DFT results

Q: What does r2SCAN+D3 give for calcite-type iron borate (remark: D3 may have made this false; in its own antiferromagnetic order)?
A: The net magnetic moment is 0.00 μB per atom.

Q: What does DFT-LDA give for zinc-blende boron phosphide (remark: without LO-TO splitting)?
A: The highest zone-center phonon frequency is 822 cm⁻¹.
Measurements on BP (F-43m) find a highest zone-centre phonon of 794 cm⁻¹ (zinc blende, 300 K, Raman scattering).

Q: What does rev-vdW-DF2 give for hcp cadmium?
A: The lattice constant a is 2.994 Å and the lattice constant c is 5.627 Å.
Experimentally, Cd (P63/mmc) has a = 2.979, c = 5.616 Å (hcp, polycrystal, 298 K, powder x-ray diffraction).

Q: What does GGA-PBEsol give for sodium sulphate-V?
A: The volume is 12.7 Å³ per atom.
In experiments on it, the volume is 12.67 Å³/atom (diffraction).